Simulation summary

With r²SCAN, we obtain for Ga6As4PSb (P1) a mean atomic volume of 24 Å³/atom.

With HSE06, we obtain for Ca3VN3 (Cmcm) a mean atomic volume of 16 Å³/atom. As measured, it has a volume of 16.04 Å³/atom (diffraction).

With SOGGA, we obtain for LaY3AgAu (I4/mmm) a mean atomic volume of 26 Å³/atom.

With MS1, we obtain for cerium disulfide (Fm-3m) a mean atomic volume of 24 Å³/atom. Experimentally, CeS2 (Pnma) has a volume of 22.42 Å³/atom (diffraction).